Pb2ZnI6 (P-31m) was studied in SCAN+rVV10, where its atomic volume equals 40 Å3/atom.
Within r2SCAN+D3(BJ), gallium vanadate (I4₁/a, #88) (remark: doubtful: it relaxed to a cell whose proportions differ from the given one's by over 8%) is found to have an atomic volume of 11 Å3/atom.
LaPtAs (I4₁md, #109) was studied in rev-vdW-DF2, where its atomic volume equals 23 Å3/atom.
Y₃PtAl₃Sn₂ (P6̄2m, #189) was studied in HSE12s, where its atomic volume equals 22 Å3/atom.
Within PET-OMAD-S (machine-learned potential), TiV2N (P4/nmm) is found to have an atomic volume of 11 Å3/atom.
Within r2SCAN+D3(BJ), SnNI (P4/nmm, #129) is found to have an atomic volume of 23 Å3/atom.
Within PBEsol, 2H-YCuO₂ (+0.8% strain applied along the [0001] axis) is found to have an atomic volume of 15 Å3/atom.
K₂ThBr₆ (P3̄1m, #162) (+2% strain applied along the [112̄0] axis) was studied in PET-OMat-S+D3(BJ) (machine-learned potential), where its atomic volume equals 40 Å3/atom.
ordered Rb₀.₅Li₀.₅Br (Immm, #71) (+1.5% strain applied along the [100] axis) was studied in r2SCAN+SOC, where its atomic volume equals 32 Å3/atom. As measured, unstrained Rb0.5Li0.5Br (Cmcm) has a volume of 31.56 Å³/atom (diffraction).
GeSi₂ (Imma, #74) was studied in r2SCAN, where its atomic volume equals 21 Å3/atom.
t-lanthanum niobate (-3% strain applied along the [001] axis) was studied in r2SCAN+SOC, where its atomic volume equals 14 Å3/atom. In the lab, unstrained LaNbO4 (C2/c) shows a volume of 13.85 Å³/atom (diffraction).
Within PET-OMAD-S (machine-learned potential), Pb₃ZnSe₂Te₂ (R3̄m, #166) is found to have an atomic volume of 28 Å3/atom.
Within r2SCAN, MgY₃N (Pm3̄m, #221) is found to have an atomic volume of 23 Å3/atom.
Within SOGGA, LaHf₂Cd₃In₆ (C2/m, #12) is found to have an atomic volume of 22 Å3/atom.
Within r2SCAN, SrCaAuSb (F4̄3m, #216) is found to have an atomic volume of 29 Å3/atom.
Within MACE-MPA-0 (machine-learned potential), Pt₇Ni (Fm3̄m, #225) is found to have an atomic volume of 15 Å3/atom.